First-principles data

compound	symmetry	functional	atomic volume [Å³/atom]	expt.
Y2FeB6	Pbam, #55	r²SCAN	10.3	-
Eu2BiVO6	Cmc21, #36	r²SCAN	15.7	-
MnAlSi	I4mm, #107	r²SCAN	11.9	-
AgAu3Si	Amm2	r²SCAN	18.6	-
Rb2USe2S2	Immm, #71	r²SCAN+rVV10	31.3	-
BaMg3In3	Pmmn	r²SCAN	27.4	-
Sr2Rh3AgSn4	P-4m2, #115	r²SCAN	22.9	-
Ca2Au2Zn15	R-3m, #166	r²SCAN	16.1	-
Sr2MnScO6	Fm-3m, #225	r²SCAN+U	12.2	-
Li4CdSn2S7	Cc	r²SCAN	22.6	-
Hf3Au2Zn4	C2/m, #12	r²SCAN	17.1	-
Ti3VFe4	P4/mmm, #123	r²SCAN	13.3	-
Sr2Ni2Ge	C2/c	r²SCAN	21.9	-
Tl2AlF5	Cmcm, #63	r²SCAN	18.2	volume = 19.32 Å³/atom (diffraction)
silver hexafluorotantalate	C2/m, #12	r²SCAN	16.2	AgTaF6 (P42/mcm): volume = 14.98 Å³/atom (diffraction)
K3La2ScSe6	C2/m, #12	r²SCAN+rVV10	29.8	-
AcAlOsO6	P312, #149	r²SCAN	13.3	-
PrCuSn	P63/mmc	r²SCAN	24.2	-
Li2PbTiCl8	P-1	r²SCAN+rVV10	24.2	-
Li3Pm2DySe6	C2/m, #12	r²SCAN	24.1	-
C4H9Cl3Sn	P21/m, #11	r²SCAN+rVV10	12.8	volume = 13.46 Å³/atom (203 K, diffraction)
Ba12Au5O2	C2/m, #12	r²SCAN	40.7	-
ZrNb2Si	Cmcm, #63	r²SCAN	18.4	-
Ba5RhI5	C2/m, #12	r²SCAN+rVV10	45.0	-